Simulation summary

derived from a Pourbaix diagram (r2SCAN, with tabulated energies of ions and oxides) gives TlNi2Te2 [I4/mmm] a maximum Pourbaix decomposition energy per Ni atom at pH 14 from −0.2 to 0.2 V of 0.21 eV.